When HfTiSe2Te2 (Cm) is calculated with r2SCAN+D3(BJ), the lattice constant a is 14.35 Å, the lattice constant b is 3.759 Å, the lattice constant c is 6.528 Å, the density is 6.672 g/cm³, the mean distance to the nearest neighbour is 2.655 Å and the β of the conventional cell is 115.3 °. When HfClI3 (P6_3mc) is calculated with HSE06+D3, the lattice constant a is 8.952 Å, the lattice constant c is 7.102 Å, the density is 4.007 g/cm³ and the mean distance to the nearest neighbour is 2.508 Å. When chalcopyrite CuInTe2 ([001] axis strained uniaxially by -0.75%) is calculated with HSE06, the lattice constant a is 6.263 Å, the lattice constant c is 12.44 Å, the density is 5.902 g/cm³, the mean distance to the nearest neighbour is 2.659 Å, the shortest distance from In to its first shell of neighbours is 2.810 Å and the longest distance from In to its first shell of neighbours is 2.810 Å. In experiments on unstrained CuInTe2 (I-42d), a = 6.179, c = 12.36 Å. In experiments on unstrained CuInTe2 (chalcopyrite, I-42d), the density is 6.1 g/cm³. When Pb4Cd4S7Se (P3m1) is calculated with r²SCAN, the lattice constant a is 4.246 Å, the lattice constant c is 31.11 Å, the density is 5.408 g/cm³ and the mean distance to the nearest neighbour is 2.654 Å. We ran r²SCAN on Nb3Co2NiSi3 (P3m1) ([0001] axis strained uniaxially by +2%) and found that its lattice constant a is 3.831 Å, its lattice constant c is 10.76 Å, its density is 6.553 g/cm³, its mean distance to the nearest neighbour is 2.394 Å, its shortest distance from Co to its first shell of neighbours is 2.361 Å and its longest distance from Co to its first shell of neighbours is 3.003 Å. We ran PBEsol on UCu2Si2 (P4/nmm) and found that its lattice constant a is 3.995 Å, its lattice constant c is 9.523 Å, its density is 9.205 g/cm³, its mean distance to the nearest neighbour is 2.457 Å, its shortest distance from U to its first shell of neighbours is 3.028 Å and its longest distance from U to its first shell of neighbours is 3.113 Å. We ran PBEsol on Na5HCl4 (I4/mmm) and found that its lattice constant a is 3.913 Å, its lattice constant c is 27.31 Å, its density is 2.047 g/cm³ and its mean distance to the nearest neighbour is 2.655 Å. When Ti3ZrS3Se5 (Cm) (at 2 GPa) is calculated with r2SCAN+D3(BJ), the lattice constant a is 23.85 Å, the lattice constant b is 3.526 Å, the lattice constant c is 6.101 Å, the density is 4.858 g/cm³, the mean distance to the nearest neighbour is 2.479 Å and the shortest distance from S to its first shell of neighbours is 2.413 Å. When Bi2Ir2O7 (Fd-3m) (ε_biax = +0.75% in the (111) plane) is calculated with r²SCAN, the lattice constant a is 10.39 Å, the density is 10.83 g/cm³, the mean distance to the nearest neighbour is 2.081 Å, the shortest distance from Ir to its first shell of neighbours is 2.012 Å, the longest distance from Ir to its first shell of neighbours is 2.028 Å and the strain normal to the (111) plane is -0.659 %. Experimentally, unstrained Bi2Ir2O7 (cubic pyrochlore, Fd-3m) has a = 10.325 Å (powder, quoted from earlier report). We ran r²SCAN on Cs4PtO4 (C2/m) and found that its lattice constant a is 10.29 Å, its lattice constant b is 6.713 Å, its lattice constant c is 6.678 Å, its density is 5.974 g/cm³, its mean distance to the nearest neighbour is 2.392 Å and its β of the conventional cell is 107.6 °. We ran r2SCAN+rVV10 on Ti2NbMoS8 (Pmm2) ([100] axis strained uniaxially by +2%) and found that its lattice constant a is 3.365 Å, its lattice constant b is 12.11 Å, its lattice constant c is 5.686 Å, its density is 3.878 g/cm³, its mean distance to the nearest neighbour is 2.428 Å and its shortest distance from S to its first shell of neighbours is 2.413 Å. We ran PBEsol on a two-dimensional (2D) nanosheet of PbFI and found that its lattice constant a is 4.135 Å, its mean distance to the nearest neighbour is 2.801 Å, its height between the outermost atoms is 6.133 Å, its shortest distance from F to its first shell of neighbours is 2.535 Å and its longest distance from F to its first shell of neighbours is 2.535 Å. We ran HSE06 on R-Nb2O5 (C2/m) (ε_biax = +2% in the (010) plane) and found that its lattice constant a is 13.09 Å, its lattice constant b is 3.760 Å, its lattice constant c is 4.046 Å, its density is 4.433 g/cm³, its mean distance to the nearest neighbour is 1.839 Å and its shortest distance from O to its first shell of neighbours is 1.754 Å. Measurements on unstrained Nb2O5 (phase not stated) find a density of 4.55 g/cm³. We ran r²SCAN on ZrTa3C4 (C2/m) (-1.6% uniaxial strain along [100]) and found that its lattice constant a is 10.44 Å, its lattice constant b is 3.210 Å, its lattice constant c is 5.556 Å, its density is 12.35 g/cm³, its mean distance to the nearest neighbour is 2.230 Å and its shortest distance from Zr to its first shell of neighbours is 2.299 Å. When InSe (C2/m) ([100] axis strained uniaxially by +1%) is calculated with HSE06+D3, the lattice constant a is 11.64 Å, the lattice constant b is 4.076 Å, the lattice constant c is 5.013 Å, the density is 5.759 g/cm³, the mean distance to the nearest neighbour is 2.668 Å and the shortest distance from Se to its first shell of neighbours is 2.668 Å. When unstrained InSe (phase not stated) is measured, the density is 5.55 g/cm³. When La2Ni4ZnGa3 (P-4m2) ([110] axis strained uniaxially by +1.2%) is calculated with r²SCAN, the lattice constant a is 4.225 Å, the lattice constant c is 9.675 Å, the density is 7.570 g/cm³, the mean distance to the nearest neighbour is 2.573 Å, the shortest distance from Zn to its first shell of neighbours is 2.458 Å and the longest distance from Zn to its first shell of neighbours is 2.458 Å.